First-principles data

We ran hybrid DFT (HSE06) on Nd6OsO12 (space group R-3) (remark: 4f levels left out) and found that its calculated band gap is 1.44 eV.
We ran DD-r2SCANH with spin-orbit coupling on LiSb2(PO4)3 (space group P21/c) and found that its calculated band gap is 5.89 eV.
We ran DFT (r2SCAN) on La8Hf15CoIr16 (space group P-4m2) and found that its V/N is 22.1 Å³ per atom.
When inverse Heusler Fe2CoSi (space group F-43m) is calculated with DFT (r2SCAN), the average energy of a set of vacancies is 1.07 eV.
We ran r2SCANh on a neutral Pt vacancy in Ca2Pt3Si (space group R-3m) and found that its vacancy-induced change in total magnetic moment is 0.00 Bohr magnetons.
We ran r2SCAN+rVV10 on MgSb4Se7 (space group C2/m) and found that its V/N is 26.9 Å³ per atom.
We ran DFT (r2SCAN) on Ba2MgUO6 (space group Fm-3m) and found that its formation energy of a surface O vacancy is 3.08 eV.
We ran DFT (r2SCAN) on the (110) surface of LaZn3Ge (space group I4mm) and found that its vacuum work function is 3.62 eV.
We ran DFT (r2SCAN) on FeIr3O8 (space group Immm) and found that its bulk elastic modulus is 258 GPa.
When MnNi4Al3(11-20) (space group R-3m) is calculated with DFT (r2SCAN), the γ_surf is 1.84 J m⁻².
We ran DFT (r2SCAN) on DyCuW2O8 (space group P-1) (remark: 4f moments left out) and found that its total magnetic moment per atom is 0.00 μ_B/atom.
We ran DFT (PBEsol) on ZrTaN(001) (space group P4/nmm) and found that its vacuum work function is 3.06 eV.
We ran revTPSS on L21 Fe2MnAl and found that its V/N is 11.0 Å³ per atom.
When KBa7Sr8O16(111) (space group C2/m) is calculated with DFT (r2SCAN), the γ_surf is 0.48 J m⁻².
When ErPt2Si(211) (space group Pnma) is calculated with DFT (r2SCAN), the γ_surf is 1.49 J m⁻².
We ran DFT (r2SCAN) on Nb3Al2N(211) (space group P4132) and found that its γ_surf is 2.30 J m⁻².
We ran DFT (r2SCAN) on the (411) surface of TaPd8 (space group I4/mmm) and found that its vacuum work function is 4.77 eV.
When Hf9Mo4B (space group P63/mmc) is calculated with DFT (r2SCAN), the formation enthalpy is -0.19 eV atom⁻¹.
When Be8Sn8BiAs12P3(011) (space group C2) is calculated with DFT (r2SCAN), the γ_surf is 0.83 J m⁻².
When purple plague (AuAl2) (space group Fm-3m) is calculated with DFT (r2SCAN), the V/N is 18.1 Å³ per atom. When it is measured, the volume is 18.00 Å³/atom (diffraction).
When half-Heusler LuPtSb (space group F-43m) is calculated with DFT (r2SCAN), the formation enthalpy is -1.31 eV atom⁻¹.
When BaCa2MgSi2O8 (space group P-3) is calculated with G0W0 from r2SCAN, the bandgap calculated with G0W0 is 8.12 eV.
We ran hybrid DFT (HSE06) on Ag3Ge5P6 (space group I-43m) and found that its total magnetic moment per atom is 0.00 μ_B/atom.
We ran DFT (r2SCAN) on Gd2BeSi3(111) (space group Fmmm) (remark: on (111), next to Gd) and found that its r2SCAN activation energy for dissociation of adsorbed H2 is 0.28 eV, its r2SCAN E_act for surface dissociation of H2 (gas-phase initial state) is 0.094 eV and its r2SCAN TS energy for H2 dissociation relative to the gas-phase molecule and clean surface is 0.09 eV.
When PdCu6(21-37) (space group R-3m) is calculated with DFT (r2SCAN), the γ_surf is 1.65 J m⁻².
We ran HSE06, as a correction to r2SCAN+rVV10 on the (100) surface of CdGaSbTe (space group Pmn21) (against: TiO2) and found that its HSE06 depth of the valence band maximum below the vacuum level is 5.14 eV and its electron affinity (EA) from the HSE06 hybrid functional is 3.89 eV.
We ran DFT (r2SCAN) on CaPd5P2 (space group Immm) and found that its total magnetic moment per atom is 0.00 μ_B/atom.
We ran r2SCANh on SrNi4O8 (space group R-3m) and found that its max. atomic moment is 1.69 Bohr magnetons, its magnetisation μ0M is 0.00 T and its energy advantage of parallel spin alignment over the best alternative arrangement is -4 meV per magnetic atom.
When Sr7Pd4 (space group C2/m) is calculated with DFT (r2SCAN), the D_calc is 4.85 g/cc, the energy relative to competing phases is 54 meV per atom, the cohesive energy (E_coh) is 3.08 eV atom⁻¹ and the electronic DOS g(EF) is 0.30 per eV per atom.
We ran r2SCAN+rVV10 on CuGePSe (space group R3m) and found that its bulk elastic modulus is 81 GPa.
We ran r2SCAN+U on Ca4MnF10 (space group R-3m) and found that its bulk elastic modulus is 93 GPa.
When Hf6Co16Si7 (space group Fm-3m) is calculated with DFT (r2SCAN), the Wulff shape elongation is 1, the flatness of the minimum-surface-energy crystal shape is 1, the area-averaged γ of the equilibrium crystal shape (ECS) is 2.488 J m⁻² and the formation energy at a particle size of 5 nm is -0.363 eV atom⁻¹.